Calculated properties

- Pb₄AuCo (I422, no. 97), (100) slab, 13.8 Å film: DFT-LDA work function 3.98 eV
- AlAg (P6̄m2, no. 187), (112̄0) slab, 7.4 Å film: DFT (PBE) work function 4.18 eV
- YCl (R3̄m, no. 166), 2D slab, 3 layers: r2SCAN+rVV10 work function 4.67 eV
- Ru2GeSi (P21), (100) surface, 9.5 Å film: DFT (PBEsol) work function 4.67 eV
- CeAlSi (I41md), (110) surface, 4.4 Å film: DFT (PBEsol) work function 3.51 eV
- FeLaSi (P4/nmm, no. 129), (100) slab, 8.1 Å film: r2SCAN meta-GGA (remark: doubtful) work function 3.16 eV [experimental value: FeLaSi (P4/nmm): work function 3.2 eV (powder)]
- NbP (I4₁md, no. 109), (110) slab, 3.5 Å film: TPSS work function 4.21 eV
- LiAg2Ge, (110) film, about 9 Å thick, with In for the outermost Ag: SCAN work function 3.82 eV
- WP₂ (Cmc2₁, no. 36), (010) slab, 16.8 Å film: rev-vdW-DF2 work function 5.10 eV
- TaTiCN (R3m, no. 160), (112̄0) slab, 9.2 Å film: DFT (PBEsol) work function 3.68 eV
- La3SiI5 (P-1), (100) surface, 7.8 Å film: DFT-LDA work function 3.57 eV
- ordered TaSe₁.₂₅S₀.₇₅, 2D slab: DFT (PBEsol) work function 5.59 eV
- B2 CoAl (Pm-3m), (110) surface, 8.0 Å film: r2SCAN meta-GGA work function 4.93 eV
- NiSi, (100) thin film, about 8 Å thick: DFT (PBE) work function 4.84 eV
- NiPtGe₂ (Pmn2₁, no. 31), (100) slab, 3.7 Å film: DFT (PBE) work function 4.90 eV
- GeBiSbTe₄, Hf dopant on a Sb site (Hf(Sb)) in a sheet, 1 in 4: DFT (PBE) (remark: doubtful) work function 4.56 eV